First-principles data

According to GGA-PBEsol, SrLa2ZrO6 (P21/c) has an average volume per atom of 16 Å3/atom.
According to GGA-PBE, Ru2Al3 (I4/mmm) (remark: doubtful) has a near-Fermi-level density of states (DOS, window half-width ≈ 0.2 eV) of 0.281 states/eV per atom.
According to rSCAN, Ti3InN4 (Pm-3m) (remark: doubtful: it includes the strain energy of another functional's geometry) has an E_form of -1.2 eV per atom.
At the GGA-PBE level, alpha-Hg3S2Cl2 (at 1 GPa) shows a length of lattice vector a of 9.085 Å, a mass density of 6.527 g/cm³, a mean nearest-neighbour (NN) spacing of 2.567 Å, a shortest bond length from S to its first coordination sphere of 2.435 Å, a longest S bond length in the first coordination shell of 2.435 Å and a volume change of -3.763 %. Experimentally, Hg3S2Cl2 (I213) at ambient pressure has a = 8.94 Å (Guinier powder X-ray diffraction). Experimentally, Hg3S2Cl2 (corderoite, I213) at ambient pressure has a density of 6.827 g/cm³ (from X-ray cell).
At the GGA-PBE level, WO3 (P4/nmm) shows an elastic stiffness constant C33 of 153.7 GPa, an elastic stiffness constant C44 of 58.07 GPa, a Poisson's ratio (Voigt–Reuss–Hill average) of 0.249, a longitudinal acoustic velocity (polycrystalline average) of 6.348 km s⁻¹, a speed of sound (shear waves, polycrystal) of 3.668 km s⁻¹ and a Debye temperature derived from elastic moduli of 501.8 K. Measurements on WO3 (phase not stated) find a Debye temperature of 380 K (1 to 55 K, calorimetric, heat capacity).
At the PET-OMAD-S (machine-learned potential) level, NiAs-type titanium(II) telluride (P63/mmc) shows an E_form of -0.7 eV per atom.
At the AM05 level, Ta2O5 (Cmmm) shows an average volume per atom of 14 Å3/atom. When Ta2O5 (Pmmm) is measured, the volume is 12.73 Å³/atom (diffraction).
At the GGA-PBE level, Hf2FeCo3 (P63/mmc) shows an E_form of -0.4 eV per atom.
According to DFT-LDA, indium gallium zinc oxide (R3m) has an average volume per atom of 11 Å3/atom.
According to GGA-PBEsol, ScInN2 (R-3m) (-2.4% biaxial strain in the (0001) plane) has an average volume per atom of 11 Å3/atom.
At the r2SCAN meta-GGA level, MgZn2SSe2 (P3m1) shows an E_form of -1.1 eV per atom.
According to GGA-PBEsol, InAlPAs (Pmm2) (+2% uniaxial strain along [100], other dimensions held) has a directionally averaged hole effective mass (harmonic mean) of 0.168 m_0, a strain energy per atom of 3.589 meV per atom and a uniaxial stress (+ tensile, − compressive) of 2.388 GPa.
At the DFT-LDA level, FeIr2Ni (P4/mmm) (remark: not the ground state) shows a theoretical energy band gap of 0.0 eV.
According to GGA-PBE, FeSi-type ruthenium monosilicide (P213) has an incompressibility of 208 GPa.
At the SevenNet-0 (machine-learned potential) level, Ba3ZrSn2O9 (Cmmm) (-2.25% biaxial strain in the (001) plane) shows an average volume per atom of 14 Å3/atom.
According to PW91+U, GdCuAs2 (P4/nmm) has a near-Fermi-level density of states (DOS, window half-width ≈ 0.2 eV) of 0.234 states/eV per atom and a maximum local spin moment of 6.882 μ_B.
According to PBE+U, EuMoB2 (Imma) has a maximum local spin moment of 6.680 μ_B.
At the PET-OMat-S+D3(BJ) (machine-learned potential) level, Hf2ZrS6 (R-3) (+2.25% biaxial strain in the (0001) plane) shows an average volume per atom of 22 Å3/atom.
According to GGA-PBEsol, RuCo3Si4 (R3) (+1% uniaxial strain along [1-100]) has a net magnetic moment μ of 0.1 μ_B/atom.
According to GGA-PBEsol, Cu4In3AlO8 (C2/m) (+0.75% biaxial strain in the (001) plane) has an average volume per atom of 13 Å3/atom.
At the HSEsol level, trisodium phosphide (Fm-3m) shows a theoretical energy band gap of 1.3 eV.
At the rVV10 level, SnPtSe4 (P-3m1) shows a length of lattice vector a of 3.883 Å, a lattice parameter c of 11.14 Å, a mass density of 7.187 g/cm³, a mean nearest-neighbour (NN) spacing of 2.679 Å, a shortest bond length from Sn to its first coordination sphere of 2.774 Å and a longest Sn bond length in the first coordination shell of 2.774 Å.
At the PBE+D3(BJ) level, WMoSe4 (Pmma) shows a length of lattice vector a of 12.76 Å, a lattice parameter b of 3.279 Å, a lattice parameter c of 5.680 Å, a mass density of 8.325 g/cm³, a mean nearest-neighbour (NN) spacing of 2.529 Å and a shortest bond length from Mo to its first coordination sphere of 2.528 Å.
According to GGA-PBE, KAgVF6 (F-43m) has an average volume per atom of 18 Å3/atom.
According to DFT-LDA, La2ScNb (Pmm2) has an E_form of 0.4 eV per atom.
At the GGA-PBEsol level, KBiO2 (R-3m) (at 5 GPa) shows an electron band mass of 0.33 m_0.
At the r2SCAN meta-GGA level, ThIr5 (P6/mmm) shows a length of lattice vector a of 5.297 Å, a lattice parameter c of 4.349 Å, a mass density of 18.75 g/cm³ and a mean nearest-neighbour (NN) spacing of 2.720 Å. When it is measured, a = 5.335, c = 4.286 Å (diffraction).
At the r2SCAN meta-GGA level, Si3Sn (P-4m2) shows a Debye temperature derived from elastic moduli of 437.8 K.
According to rigid-ion Morse (force field), BST 50/50 (Fm-3m) (+1.2% biaxial strain in the (001) plane) has an average volume per atom of 13 Å3/atom.
At the SevenNet-0+D3(BJ) (machine-learned potential) level, LuAgZnP2 (P3m1) (+2% uniaxial strain along [0001]) shows an average volume per atom of 18 Å3/atom.
At the WC level, RuNiCuAl (P4mm) (+2% uniaxial strain along [001]) shows a theoretical energy band gap of 0.0 eV.
According to GGA-PBEsol, calcite-type AlBO3 (R-3c) (+3% biaxial strain in the (0001) plane) has a strain along the (0001) plane normal of -1.591 %.